formula & symmetry & system & functional & remark & result & measured \\
\hline
BaCr$_{2}$O$_{5}$ & No. 59 & uniaxial [001] strain of +4.5% & PBEsol+DMFT & - & theoretical E$_{gap}$ 0.44 eV & - \\
Co$_{3}$Cu$_{2}$Ni & No. 12 & - & SevenNet-0 (machine-learned potential) & - & cell volume per atom 11.3 Å³ per atom & - \\
hafnium oxide & No. 205 & - & DFT-r2SCAN & doubtful: two programs disagree under PBEsol & cell volume per atom 11.3 Å³ per atom & HfO2 (P21/c): volume = 11.53 Å³/atom (diffraction) \\
antimony selenoiodide & No. 62 & - & DFT (LDA) & - & theoretical E$_{gap}$ 1.20 eV & band gap = 1.66 eV (indirect) \\